First-principles data

With rev-vdW-DF2, we obtain for a sheet of GeSn2S3Se3 (space group Cm) (2 layers) a computed band gap of 0.4 eV.
With DFT-PBEsol, we obtain for AuCl (space group I41/amd) a formation energy of -0.2 eV/atom. As measured, it has a formation enthalpy of -35.2 kJ/mol, or -0.182 eV/atom (298 K).
With DFT-r2SCAN, we obtain for a neutral nickel vacancy defect (VNi) in Zr2Ni (space group I4/mcm) (24-atom cell, Ni-rich) (remark: doubtful: it includes the strain energy of another functional's geometry) a defect formation energy of 1.7 eV.
Calculations on B2 IrAl with PET-OMAD-S (machine-learned potential) yield a cell volume per atom of 13 Å³ per atom.
With DFT (LDA), we obtain for O substituting for H in BaGa2H2 (space group P-3m1) (1 in 12) (remark: doubtful: it includes the strain energy of another functional's geometry) a substitution energy of -3.0 eV.
With DFT-PBE, we obtain for the (100) surface of In2SbAs (space group P-4m2) (15.9 Å film) a mean NN distance of 2.745 Å, a separation of the film's two opposite outermost atomic planes of 14.46 Å and a shortest interatomic distance d_min of 2.649 Å.
With DFT (LDA), we obtain for the (001) face of VSi2 (vanadium disilicide) (space group Fddd) (10.4 Å film) an E_vac − EF of 4.4 eV. Experiment gives VSi2 (P6222) a work function of 3.2 eV (298 K).
With DFT-PBEsol, we obtain for antimony on the sulfur site (SbS) (site 1 of 2) in LiHS (lithium bisulfide) (space group Pmc21) (1 in 8) a total spin magnetic moment of the cell of 1 μB and a largest atomic spin magnetic moment of 0.285 μB.
Calculations on ScNbSi (space group Fmmm) with AM05 yield a DOS within ~0.4 eV of EF of 0.635 states/eV per atom.
Calculations on gallium on the nickel site (GaNi) (6-fold site) in Ni3S4 (trinickel tetrasulfide) (space group I41/amd) (1 in 12) with DFT-r2SCAN yield a DOS within ~0.4 eV of EF of 0.495 states/eV per atom.
With PBE+D3(BJ), we obtain for ordered BiSbS0.5Te0.5Se2 (space group Pm) a formation energy of -0.3 eV/atom.
Calculations on Ge2N2O(010) (space group Cmc21) (8.8 Å film) with RPBE yield an electron affinity χ of 4.7 eV.
With DFT-PBE, we obtain for ordered RbAl0.25Ga0.75O2 (space group P-4m2) (remark: doubtful: it includes the strain energy of another functional's geometry) a formation energy of -1.9 eV/atom.
With DFT-PBEsol, we obtain for VNbO4(100) (space group I-4m2) (3.9 Å film) a DOS within ~0.2 eV of EF of 0.478 states/eV per atom, a spin polarization around the Fermi energy of 90.52 % and a largest atomic spin magnetic moment of 1.675 μB.
Calculations on gamma-titanium monoaluminide(110) (space group P4/mmm) (5.9 Å film) with DFT-PBEsol yield a DOS within ~0.2 eV of EF of 1.240 states/eV per atom.
Calculations on bismuth on the tungsten site (BiW) (next to 3 S and 3 Te) in ordered W0.5Mo0.5S1.5Te0.5 (space group P3m1) (1 in 6) with vdW-DF-cx (remark: doubtful: it includes the strain energy of another functional's geometry) yield a substitution energy of 4.5 eV.
With DFT-PBE, we obtain for rutile hafnium(IV) oxide(100) (4.9 Å film) a mean NN distance of 1.979 Å, a separation of the film's two opposite outermost atomic planes of 4.342 Å and a shortest interatomic distance d_min of 1.973 Å.
Calculations on InGaAlAs3 (space group P3m1) with revPBE (remark: without LO-TO splitting) yield a top zone-centre optical mode of 343 1/cm.
Calculations on Hf5ZrC2N4 (space group Cmmm) with PET-MAD-S 1.6 (machine-learned potential) yield a cell volume per atom of 12 Å³ per atom.
With r2SCAN+rVV10, we obtain for arsenic on the tellurium site (AsTe) (site 3 of 3) in NbWSTe3 (space group P3m1) (1 in 12) a substitution energy of 0.6 eV.
Calculations on Zn substituting for Al in CsAlO2 (space group Fd-3m) (1 in 8) with DFT (LDA) yield a total spin magnetic moment of the cell of 0.999 μB and a largest atomic spin magnetic moment of 0.142 μB.
With MACE-MPA-0 (machine-learned potential), we obtain for a neutral oxygen self-interstitial (O(i)) in BaTiO3 (barium metatitanate) (space group Pm) (under -1% of biaxial strain in the (001) plane, 30-atom cell, from the pure elements) a defect formation energy of 1.6 eV.
With DFT-PBEsol, we obtain for ordered TiGe0.5Si1.5(001) (space group P2/c) (8.6 Å film) a mean NN distance of 2.519 Å, a separation of the film's two opposite outermost atomic planes of 6.728 Å and a shortest interatomic distance d_min of 2.437 Å.
With HSE06@PBE, we obtain for ordered In0.5Ga0.5N(010) (space group Cm) (8.4 Å film) a computed direct gap Eg,dir of 1.732 eV. In the lab, In0.5Ga0.5N (alloy, wurtzite, P63mc) shows a band gap of 1.75 eV (film, 295 K, optical absorption).
With DFT-r2SCAN, we obtain for a neutral oxygen vacancy defect (VO) (site 5 of 6) in Mg5ZnO6 (space group Cm) (36-atom cell, from the pure elements) (remark: doubtful: it includes the strain energy of another functional's geometry) a defect formation energy of 7.0 eV.
Calculations on ordered CdTe0.25S0.75 (space group P-43m) with DFT-PBEsol yield a Debye temperature from elastic constants of 198.2 K.
With DFT-PBE, we obtain for orthorhombic nickel monogermanide(100) (5.4 Å film) an E_vac − EF of 4.5 eV.
Calculations on TaTiO4(010) (space group Cmmm) (13.6 Å film) with SevenNet-0 (machine-learned potential) yield a surface energy σ of 0.6 J m⁻².
With DFT (LDA), we obtain for a neutral germanium vacancy defect (VGe) in ordered Mg2Si0.5Ge0.5 (space group P4/mmm) (24-atom cell) (remark: doubtful) a total spin magnetic moment of the cell of 0.000 μB.
With DFT-PBE, we obtain for a neutral sulfur vacancy defect (VS) in a sheet of WS2 (tungsten(IV) sulfide) (36-atom cell) an electron affinity χ of 4.4 eV.
With SevenNet-l3i5 (machine-learned potential), we obtain for a neutral iron vacancy defect (VFe) in 1T-iron diiodide (27-atom cell, Fe-rich) (remark: doubtful: it includes the strain energy of another functional's geometry) a defect formation energy of -1.2 eV.
Calculations on HfTiSi2 (space group Pmc21) with DFT-PBE yield a cell parameter a of 3.719 Å, a lattice parameter b of 5.143 Å, a unit cell dimension c of 6.749 Å, a ρ_calc of 7.270 g/cm3, a mean NN distance of 2.538 Å and a shortest interatomic distance d_min of 2.432 Å.